First-principles data

| formula | symmetry | system | functional | E_form [eV atom⁻¹] | observed |
|---|---|---|---|---|---|
| tetragonal silver bismuth tungstate (AgBiW2O8) | I-4 | - | r²SCAN | -1.9 | - |
| tetragonal Te2Tl2Zn | P-4m2 | - | HSE06+D3 | -0.3 | - |
| tetragonal BaBiY | I4/mmm | - | PBE | -0.7 | - |
| cubic AuIn2 | Fm-3m | - | r²SCAN+rVV10 | -0.3 | formation enthalpy = -18 kcal/mol (298.15 K) |
| hexagonal O2RaSr | P63/mmc | - | r²SCAN | -2.7 | - |
| Tm2Mo2C3 | C2/m | - | r²SCAN | -0.5 | - |
| glaserite-type K3O8TmV2 | - | - | r²SCAN | -2.8 | - |
| cubic BaIr4La | F-43m | - | PBE | -0.4 | - |
| orthorhombic K2NiP | Cmcm | - | r²SCAN | -0.3 | - |
| tetragonal BCLaNi | P4/nmm | - | r²SCAN | -0.4 | - |
| rhombohedral aluminium orthovanadate (AlVO4) | R32 | - | r²SCAN+rVV10 | -2.8 | - |
| trigonal Mg5O6Zn | P-3m1 | - | r²SCAN | -2.7 | - |
| trigonal ILaSiTh | P3m1 | - | r²SCAN | -0.9 | - |
| cubic Nb3Sb4Te3 | Im-3m | - | r²SCAN | -0.3 | - |
| orthorhombic B2SiTa2 | Pmmn | - | r²SCAN+rVV10 | -0.7 | - |
| Mg3NF3 | Pm-3m | - | r²SCAN+rVV10 | -2.9 | - |
| cubic potassium iodide (KI) | Fm-3m | - | r²SCAN+rVV10 | -1.7 | formation enthalpy = -327.9 kJ/mol, or -1.699 eV/atom (compiled standard enthalpy) |
| hexagonal Ge2PPd6 | P-6 | - | r²SCAN | -0.5 | - |
| tetragonal Al3O8Rb7 | I-4m2 | - | r²SCAN | -1.9 | - |
| tetragonal Cu4HfLu | P4/mmm | - | r²SCAN | -0.2 | - |
| cubic CdPdSb | F-43m | - | PBE | -0.3 | - |
| hexagonal GaPd2Pt3 | P63/mcm | - | PBEsol | -0.3 | - |
| PbZrF6 | Cmme | - | r²SCAN | -3.5 | - |
| trigonal Cs3Li2O10Y5 | P3m1 | - | r²SCAN | -3.0 | - |
| monoclinic S7Sb2Zr2 | C2/m | - | r²SCAN+rVV10 | -1.1 | - |
| hexagonal GdNi5 | P6/mmm | - | r²SCAN | -0.3 | formation enthalpy = -165 kJ/mol, or -0.285 eV/atom (powder, direct synthesis calorimetry) |
| LiSi11BO24 | P1 | - | r²SCAN | -2.9 | - |
| orthorhombic Si3YZr4 | Amm2 | without spin polarization | r²SCAN | -0.8 | - |
| triclinic FeP4Si4 | P1 | - | r²SCAN+rVV10 | -0.3 | - |
| orthorhombic Cu3GdPd2 | Imm2 | - | r²SCAN | -0.4 | - |
| orthorhombic CaLu2S4 | Imma | - | r²SCAN | -2.4 | - |
| monoclinic Lu3SbSe6 | C2/c | - | r²SCAN+rVV10 | -1.6 | - |